CsRb₂TcO₄ [I4̄] / HLE17 / CBM effective mass: 2.80 m0
SiC [Cmmm], -0.8% (001) biaxial strain / r2SCAN+D3(BJ) / atomic volume: 14.1 Å³/atom [observed: unstrained SiC (R3m): volume = 10.34 Å³/atom (diffraction)]
Mn₃Pt [P4mm] / HSE (remark: not the ground state) / net magnetization: 0.00 μ_B/atom
ordered PbBeS₀.₅Se₁.₅ [P3m1] / GW (G₀W₀@HSE06) / calculated band-gap energy: 0.76 eV
MgRh2NiC [P4/mmm], -2.4% biaxial strain in the (110) plane / r²SCAN / atomic volume: 12.0 Å³/atom
BaSr₂MgSi₂O₈ [P3̄m1] / HSE / heat of formation: -3.09 eV atom⁻¹
ordered Cd₀.₈Hg₀.₂S [I4̄m2] / optB88-vdW / atomic volume: 26.0 Å³/atom
MoCu₂Al [P4/mmm] / HSE / mean density of states in a window of roughly ±0.2 eV centred on EF: 0.337 states/eV per atom / mean carrier speed at the Fermi energy: 5.053 10⁵ m/s
PbAg₂Se₂ [I4/mmm] / MS0 / atomic volume: 22.8 Å³/atom
BaZrAs₂O₈ [P3̄m1] / DFT-LDA / calculated band-gap energy: 3.52 eV
TaNb2Si3C6 [P3m1] / GGA-PBEsol (remark: without LO-TO splitting) / ω_max(Γ): 795 cm-1
ordered Sn₀.₂Si₀.₃Ge₀.₅ [R3m] / r²SCAN / a: 4.082 Å / c-axis lattice parameter: 50.19 Å / mass density: 4.709 g/cm^3 / mean nearest-neighbour (NN) spacing: 2.443 Å / minimum first-shell coordination distance d_min of Ge: 2.385 Å / longest Ge–X distance (X = first-shell neighbor): 2.649 Å